Computed values

Q: What does PET-MAD-S 1.6 (machine-learned potential) give for HfW2MoN4 (No. 164) (+1.2% (11-20) biaxial strain)?
A: The strain energy per atom is 5.265 meV per atom and the mean in-plane stress (negative in compression) is 6.923 GPa.

Q: What does HSE06@PBE give for MgHgSe2 (R3m) (+1.6% biaxial strain in the (0001) plane)?
A: The calculated energy gap is 0.90 eV.

Task: estimate the PBE result for GaInBN3 (P3m1).
Answer: heat of formation 0.00 eV/atom

Task: estimate the LDA result for Al2In2BiAs2Sb (No. 25) (uniaxial strain ε = -2% along [010]).
Answer: calculated energy gap 0.00 eV

Task: estimate the WC result for NbTiSi4 (C2/m) (+0.75% biaxial strain in the (001) plane).
Answer: D(E) averaged from about 0.4 eV below to about 0.4 eV above EF 0.415 states/eV per atom

Task: estimate the PBEsol result for SrRuNO2 (P4/mmm).
Answer: calculated energy gap 0.00 eV

Task: estimate the LDA result for Pd4GeGa (No. 187) (using the Pd4GeSi cell parameters).
Answer: D(E) averaged from about 0.2 eV below to about 0.2 eV above EF 0.431 states/eV per atom

Experiment gives PbO (P4/nmm) a band gap of 1.8 eV (tetragonal alpha-PbO (litharge), single crystal, reflectivity).
Task: estimate the HSE06 result for PbO (No. 129).
Answer: calculated energy gap 1.98 eV

Task: estimate the r2SCAN result for B5P3Sb2 (No. 160).
Answer: average volume per atom 14.2 Å^3/atom

Q: What does SevenNet-l3i5 (machine-learned potential) give for Pb2SnHfO6 (No. 160) (remark: without LO-TO splitting)?
A: The highest phonon wavenumber at q = 0 (without LO–TO splitting) is 749 cm⁻¹.

Task: estimate the PBEsol result for Co2PF (No. 166) (external pressure of 6 GPa).
Answer: volume change -3.128 %

Q: What does CHGNet 0.3.0 (machine-learned potential) give for SrAg2Hg (Cmcm) (+1.2% uniaxial strain along [001])?
A: The average volume per atom is 25.2 Å^3/atom.